Relaxed structures from a DFT study of γ-InSe (R3m) with Ge on 2% of the In sites (3.4×10²⁰ cm⁻³); bulk layered crystal, periodic array of neutral dopants, site beside 3 Se and 1 In (in its layer's upper half, along z), at the undoped r2SCAN+rVV10 lattice

They can include metastable forms, forms that only their symmetry keeps from distorting, and reference structures, such as a clean host or a free molecule. Many lattices were held, and may come from another functional.

A doped cell (1 Ge, 49 In and 50 Se atoms, net moment 0.9 μB), relaxed in r2SCAN+rVV10 on the undoped crystal's lattice:
100
Lattice="-10.048 -5.8012 8.4174 -10.048 5.8012 -8.4174 0 -11.6024 -8.4174" pbc="T T T"
In -10.046 -5.8 -14.072
Se -12.058 -6.962 -12.803
Se -8.039 -6.961 -12.801
Se -10.048 -3.482 -12.801
Se -16.077 -9.282 -9.701
Se -12.059 -9.283 -9.709
Se -8.04 -9.281 -9.71
Se -4.018 -9.281 -9.71
Se -14.069 -5.802 -9.709
Se -10.048 -5.801 -9.706
Se -6.029 -5.803 -9.708
Se -12.057 -2.322 -9.71
Se -8.04 -2.32 -9.708
Se -10.046 1.161 -9.71
In -14.065 -8.121 -8.438
In -10.049 -8.123 -8.439
In -6.029 -8.123 -8.441
In -12.059 -4.641 -8.439
In -8.038 -4.641 -8.44
In -10.049 -1.16 -8.441
In -16.077 -11.603 -5.652
In -12.059 -11.601 -5.654
In -8.041 -11.614 -5.666
In -4.016 -11.614 -5.666
In -18.087 -8.121 -5.652
In -14.067 -8.121 -5.652
In -10.045 -8.125 -5.651
In -6.029 -8.125 -5.654
In -2.012 -8.125 -5.651
In -16.077 -4.643 -5.654
In -12.059 -4.637 -5.651
In -8.039 -4.641 -5.653
In -4.018 -4.641 -5.653
In -14.079 -1.157 -5.666
In -10.051 -1.158 -5.654
In -6.029 -1.159 -5.653
In -12.066 2.329 -5.666
In -8.042 2.32 -5.651
Se -14.066 -12.762 -4.384
Se -10.048 -12.763 -4.386
Se -6.029 -12.812 -4.402
Se -16.077 -9.282 -4.385
Se -12.058 -9.283 -4.384
Se -8.033 -9.296 -4.386
Se -4.024 -9.296 -4.386
Se -18.086 -5.801 -4.384
Se -14.068 -5.801 -4.384
Se -10.048 -5.801 -4.384
Se -6.029 -5.803 -4.386
Se -2.009 -5.801 -4.384
Se -16.077 -2.32 -4.386
Se -12.067 -2.309 -4.386
Se -8.04 -2.319 -4.386
Se -4.017 -2.319 -4.386
Se -14.11 1.185 -4.402
Se -10.062 1.163 -4.386
Se -6.029 1.16 -4.384
Se -10.046 -15.085 -1.292
Se -12.057 -11.603 -1.289
Se -8.036 -11.603 -1.292
Se -14.066 -8.121 -1.291
Se -10.048 -8.123 -1.292
Se -6.029 -8.122 -1.294
Se -16.077 -4.64 -1.289
Se -12.059 -4.64 -1.292
Se -8.041 -4.642 -1.294
Se -4.017 -4.642 -1.294
Se -18.087 -1.158 -1.292
Se -14.067 -1.158 -1.292
Se -10.049 -1.16 -1.294
Se -6.029 -1.157 -1.294
Se -2.009 -1.16 -1.294
In -12.057 -13.924 -0.022
In -8.04 -13.922 -0.021
In -14.068 -10.442 -0.023
In -10.047 -10.442 -0.022
In -6.029 -10.441 -0.024
In -16.077 -6.962 -0.023
In -12.056 -6.961 -0.023
In -8.039 -6.957 -0.033
In -4.018 -6.957 -0.033
In -18.087 -3.479 -0.022
In -14.067 -3.479 -0.022
In -10.045 -3.483 -0.033
In -6.029 -3.481 0.03
In -2.013 -3.483 -0.033
In -16.077 -0.002 -0.021
In -12.057 0 -0.024
In -8.034 -0.001 -0.033
In -4.023 -0.001 -0.033
In -10.047 -10.438 2.766
In -12.054 -6.96 2.764
In -8.026 -6.958 2.752
In -14.063 -3.482 2.766
In -10.039 -3.472 2.751
Ge -6.029 -3.481 2.871
Se -10.039 -8.11 4.032
Se -12.043 -4.638 4.032
Se -7.995 -4.616 4.016
In -10.049 -5.802 8.394

A doped cell (1 Ge, 49 In and 50 Se atoms, net moment 0.9 μB), relaxed in r2SCAN+rVV10 on the undoped crystal's lattice:
100
Lattice="-10.048 -5.8012 8.4174 -10.048 5.8012 -8.4174 0 -11.6024 -8.4174" pbc="T T T"
In -10.048 -5.801 -14.118
Se -12.062 -6.964 -12.794
Se -8.034 -6.964 -12.794
Se -10.048 -3.476 -12.794
Se -16.077 -9.282 -9.714
Se -12.058 -9.281 -9.711
Se -8.038 -9.281 -9.711
Se -4.019 -9.282 -9.714
Se -14.066 -5.802 -9.711
Se -10.048 -5.801 -9.712
Se -6.03 -5.802 -9.711
Se -12.057 -2.321 -9.711
Se -8.039 -2.321 -9.711
Se -10.048 1.161 -9.714
In -16.087 -11.591 -8.429
In -4.009 -11.591 -8.429
In -18.081 -8.136 -8.429
In -14.066 -8.121 -8.442
In -10.048 -8.121 -8.442
In -6.03 -8.121 -8.442
In -2.015 -8.136 -8.429
In -12.057 -4.641 -8.442
In -8.039 -4.641 -8.442
In -10.048 -1.162 -8.442
In -12.042 2.324 -8.429
In -8.054 2.324 -8.429
In -12.056 -11.603 -5.657
In -8.04 -11.603 -5.657
In -14.067 -8.122 -5.656
In -10.048 -8.123 -5.656
In -6.029 -8.122 -5.656
In -16.077 -4.639 -5.657
In -12.059 -4.64 -5.656
In -8.037 -4.64 -5.656
In -4.019 -4.639 -5.657
In -14.069 -1.161 -5.657
In -10.048 -1.16 -5.656
In -6.027 -1.161 -5.657
In -16.082 -11.607 -5.645
In -4.014 -11.607 -5.645
In -18.093 -8.124 -5.645
In -2.003 -8.124 -5.645
In -12.059 2.327 -5.645
In -8.037 2.327 -5.645
Se -14.065 -12.762 -4.388
Se -10.048 -12.766 -4.385
Se -6.031 -12.762 -4.388
Se -16.076 -9.282 -4.388
Se -12.058 -9.283 -4.387
Se -8.038 -9.283 -4.387
Se -4.02 -9.282 -4.388
Se -18.085 -5.799 -4.388
Se -14.068 -5.801 -4.387
Se -10.048 -5.801 -4.389
Se -6.028 -5.801 -4.387
Se -2.011 -5.799 -4.388
Se -16.08 -2.319 -4.385
Se -12.058 -2.32 -4.387
Se -8.038 -2.32 -4.387
Se -4.016 -2.319 -4.385
Se -14.068 1.158 -4.388
Se -10.048 1.16 -4.388
Se -6.028 1.158 -4.388
Se -10.048 -15.133 -1.276
Se -12.053 -11.617 -1.29
Se -8.042 -11.617 -1.29
Se -14.067 -8.122 -1.293
Se -10.048 -8.124 -1.294
Se -6.029 -8.122 -1.293
Se -16.088 -4.63 -1.29
Se -12.06 -4.64 -1.294
Se -8.036 -4.64 -1.294
Se -4.008 -4.63 -1.29
Se -14.082 -1.156 -1.29
Se -10.048 -1.16 -1.293
Se -6.014 -1.156 -1.29
Se -18.129 -1.136 -1.276
Se -1.967 -1.135 -1.276
In -14.065 -10.445 -0.027
In -10.048 -10.446 -0.026
In -6.031 -10.445 -0.027
In -16.078 -6.958 -0.027
In -12.058 -6.961 -0.028
In -8.038 -6.961 -0.028
In -4.017 -6.958 -0.027
In -14.071 -3.479 -0.026
In -10.048 -3.481 -0.028
In -6.025 -3.479 -0.026
In -12.061 0 -0.027
In -8.035 0 -0.027
In -10.048 -10.444 2.76
In -12.057 -6.961 2.759
In -8.039 -6.961 2.759
In -14.069 -3.48 2.76
In -10.048 -3.481 2.759
In -6.027 -3.48 2.76
Se -10.048 -8.123 4.026
Se -12.059 -4.64 4.026
Se -8.037 -4.64 4.026
Ge -10.048 -5.801 8.286
